Calculated properties

Compound, Space group, System, expt., Method, Remark, Result
cubic SrAl2O4, "Fd-3m, no. 227", -, "SrAl2O4 (P21): refractive index = 1.649 (at 589 nm, least principal value)", r²SCAN, -, lowest optical phonon frequency at Γ (imaginary shown as negative) 140.8 cm⁻¹; average electronic part of the relative permittivity 3.275; directionally averaged long-wavelength refractive index 1.810; optical anisotropy Δn (n_e − n_o) 0.000
tetragonal LaBiO2Se, "I4mm, no. 107", at the lattice parameters of LaBiO2Te, -, WC, -, calculated E_gap 0.93 eV
α-Zn2V2O7, C2/c, +1% biaxial strain in the (001) plane, unstrained Zn2V2O7 (C2/m): volume = 12.71 Å³/atom (diffraction), PBEsol, -, mean atomic volume 13.4 Å³ per atom
cubic MgCu4In, "F-43m, no. 216", -, -, PET-OMat-S (machine-learned potential), -, ΔH_f -0.12 eV/atom
MgY2F8, C2/m, -1.5% uniaxial strain along [010], -, r²SCAN, without LO-TO splitting, maximum zone-center phonon frequency (no LO-TO splitting) 602 cm⁻¹
rhombohedral PbSnSSe, "R3m, no. 160", under uniaxial strain of +1.6% in the [1-100] direction, -, LDA, -, "total energy per atom referenced to zero strain 1.249 meV atom⁻¹; σ (uniaxial, tension positive) 1.015 GPa"
cubic CaTiZnGa, "F-43m, no. 216", at the lattice parameters of CaScZnGa, -, HSE06, -, DOS near E_F (about ±0.2 eV) 0.513 states/eV per atom; spin polarisation of the electronic states near the Fermi level 24.40 %; max. atomic spin moment m_s 1.530 Bohr magnetons
MnCo2Sn, P4/mmm, -, MnCo2Sn (Fm-3m): volume = 13.57 Å³/atom (diffraction), PBEsol, -, mean atomic volume 12.9 Å³ per atom
trigonal Pd2In3, "P-3m1, no. 164", -, -, HISS, -, calculated E_gap 0.00 eV
monoclinic Mg2Cd2STe3, "Cm, no. 8", -, -, PET-OMAD-S (machine-learned potential), -, B_0 41 GPa
monoclinic K3Al2GaSb3H3, "Cm, no. 8", -, -, PBEsol, -, static dielectric constant ε_0 10.7
rhombohedral Mg3HgO4, "R-3m, no. 166", -, -, MACE-MPA-0 (machine-learned potential), -, mean atomic volume 10.9 Å³ per atom
cubic Mo3Ir, "Pm-3n, no. 223", -, -, r2SCAN-L, -, ΔH_f -0.08 eV/atom
orthorhombic Ba2SrZnS4, "Cmmm, no. 65", -, -, PBEsol, -, mean atomic volume 27.8 Å³ per atom
ScSeF, P63/mmc, -, -, HSE06, -, calculated E_gap 2.00 eV
Mo2RhAg, Pmmm, -, -, HSE06, -, lowest optical phonon frequency at Γ (imaginary shown as negative) 101.6 cm⁻¹
CaGa2Se2Te2, Cccm, -, -, PBEsol, -, mean atomic volume 27.5 Å³ per atom
cubic ZnPt, "Pm-3m, no. 221", -, -, LDA, doubtful, Fermi-surface average of v_F 5.572 10⁵ m/s
rhombohedral MgSe, "R3m, no. 160", "+1.6% [1-100] uniaxial strain, lateral dimensions fixed", -, PBEsol, without LO-TO splitting, maximum zone-center phonon frequency (no LO-TO splitting) 301 cm⁻¹
cubic PdAl2, "Fm-3m, no. 225", +1.2% (001) biaxial strain, -, r²SCAN, -, lowest optical phonon frequency at Γ (imaginary shown as negative) 234.9 cm⁻¹
rhombohedral Pb3MgS2Se2, "R-3m, no. 166", -, -, MACE-MPA-0 (machine-learned potential), -, ΔH_f -0.71 eV/atom
Y2ScCu, P4mm, -, -, PET-OMat-S (machine-learned potential), -, ΔH_f -0.08 eV/atom
hexagonal Co6ZnGaSi4, "P6/mmm, no. 191", -, -, PBEsol, -, density ρ 6.612 g cm⁻³; mean nearest-neighbour (NN) spacing 2.325 Å; lattice parameter a 4.900 Å; cell parameter along the c axis 7.258 Å; mean bond length between the Si site and its 6 nearest neighbours 2.301 Å
trigonal Sn2GeSi9, "P3m1, no. 156", -, -, OFR2, -, DOS near E_F (about ±0.4 eV) 0.112 states/eV per atom
LiZnAs, R-3m, -, -, r2SCAN+rVV10, -, mean atomic volume 19.7 Å³ per atom
trigonal LiCdBiF6, "P3, no. 143", -, -, r2SCAN+D3(BJ)+SOC, -, ΔH_f -2.63 eV/atom
monoclinic PtS2Cl2, "C2/m, no. 12", under uniaxial strain of +1.6% in the [010] direction, -, vdW-DF3-opt2, -, mean atomic volume 20.7 Å³ per atom
orthorhombic Cs2SiP2, "Ibam, no. 72", -, -, HSE06, -, calculated E_gap 2.02 eV
hexagonal LiHf4InC2, "P-6m2, no. 187", -, -, PBEsol, -, lowest optical phonon frequency at Γ (imaginary shown as negative) 34.85 cm⁻¹; ab-plane electron-phonon resistivity at 300 K 19.46 uOhm cm; phonon-limited resistivity along the c axis at 300 K 172.7 uOhm cm; λ 0.279; conduction-electron mean free path at 300 K 7.090 nm
C15 NbCr2, Fd-3m, -1.6% uniaxial strain along [001], -, r²SCAN, without LO-TO splitting, maximum zone-center phonon frequency (no LO-TO splitting) 410 cm⁻¹
ZrAuZn4, P6/mmm, -, -, HSE06, -, DOS near E_F (about ±0.2 eV) 0.357 states/eV per atom; G_Hill 42.09 GPa; modulus of elasticity (Hill average) 111.5 GPa; single-crystal elastic constant C11 185.1 GPa; single-crystal elastic constant C12 58.11 GPa; single-crystal elastic constant C13 75.04 GPa
rhombohedral Ni3C, -, -1% (10-10) biaxial strain, -, r²SCAN, -, DOS near E_F (about ±0.2 eV) 0.614 states/eV per atom; total energy per atom referenced to zero strain 1.464 meV atom⁻¹; mean in-plane stress σ_∥ (positive = tensile) -2.518 GPa